Computed values

- monoclinic Ga2B2AsBi3 [#5]: PET-OMAD-S (machine-learned potential) formation energy per atom 0.4 eV atom⁻¹
- rhombohedral TaInF6 [#166]: CAM-B3LYP+SOC computed energy gap 7.8 eV
- hexagonal close-packed lithium: LDA volume per atom 19 Å³ per atom; vs experimental value: volume 21.34 Å³/atom (78 K, diffraction)
- tetragonal Al2ZnCuAu2Ti2 [#115], using the Sc2Au2CuZnAl2 cell parameters: PBEsol density of states N(E) averaged over approximately E_F ± 0.2 eV 0.704 states/eV per atom